Thermal expansion at 300 K, by material and method

chalcopyrite LiGaTe2 (I-42d): calculated: fully quasi-harmonic phonons in HSE06 (with r2SCAN's k-mesh correction) 12.9 10⁻⁶/K; first-order quasi-harmonic phonons in HSE06 (with r2SCAN's k-mesh correction) 12.2 10⁻⁶/K; GGA-PBEsol 9.264 10⁻⁶/K; PET-OMAD-S (machine-learned potential) 16.65 10⁻⁶/K | experiment: 9.8 10⁻⁶/K (chalcopyrite, 303 to 563 K, variable-temperature powder XRD)
rock-salt ThC: calculated: r2SCAN, quasi-harmonic to first order 9.6 10⁻⁶/K; PBEsol, quasi-harmonic to first order 7.2 10⁻⁶/K; r²SCAN 10.2 10⁻⁶/K; GGA-PBEsol 7.4 10⁻⁶/K | experiment: 6.48 10⁻⁶/K (rock salt)
orthorhombic MgSiN2 (Pna21): calculated: a learned potential, quasi-harmonic to first order, on a structure that the potential relaxed and DFT didn't 3.6 10⁻⁶/K; r²SCAN 4 10⁻⁶/K; first-order quasi-harmonic phonons in HSE06 (with r2SCAN's k-mesh correction) 3.7 10⁻⁶/K; fully quasi-harmonic phonons in HSE06 (with r2SCAN's k-mesh correction) 3.7 10⁻⁶/K | experiment: 3.82 10⁻⁶/K (polycrystal, 300 K)
α-Si3N4 (P31c): calculated: r²SCAN 1.2 10⁻⁶/K | experiment: 2.7 10⁻⁶/K (α, 273 to 1673 K); 3 10⁻⁶/K (α, bulk)